Computed values

- W2SSe3 (#156), -0.5% uniaxial deformation along [1-100]: HSE06@PBE theoretical band gap 1.23 eV
- Li3AsO4 (#31): BLYP theoretical band gap 3.76 eV
- Ga4Se3S (#156): PBEsol+D3 theoretical band gap 0.82 eV
- InAl3O6 (#146), ordered R3 structure with 50% unlike-atom pairs: HSE06@PBE theoretical band gap 5.18 eV
- V2Se3Te (#156): DFT (LDA) theoretical band gap 0.00 eV
- ScGe2SbTe5 (#156): PBE0 theoretical band gap 1.26 eV
- Au5Pb2O6 (P-31m): DFT (PBE) theoretical band gap 0.00 eV
- FePdAgIn (#216): DFT (PBE) theoretical band gap 0.00 eV
- SnGe3Se4, atomically thin sheet: HSE06@PBE theoretical band gap 1.48 eV
- SnSiO4 (#65), biaxial ε∥ = +2.4%, (001) plane: GW (G0W0 from PBE) theoretical band gap 3.75 eV
- Cd6SSe3Te2 (C2/m): DFT (r2SCAN) theoretical band gap 0.00 eV
- CoMo (#221): PW91 theoretical band gap 0.00 eV
- Sn2CdO3 (#67), cell parameters taken from Sn2ZnO3: DFT (LDA) theoretical band gap 0.00 eV
- InGa4N5 (#160), [11-20], [1-100] shear strain component = +4.5%: optB88-vdW theoretical band gap 0.49 eV [experimental value: InGa4N5 (alloy, P63mc): band gap 2.66 eV (film, 45 nm, band-edge photoluminescence peak)]
- zinc-blende GeC (F-43m), -1.5% biaxial strain in the (110) plane: HSE06@PBE theoretical band gap 2.23 eV
- Al4SbP3 (#215): GW (G0W0 from PBE) theoretical band gap 1.15 eV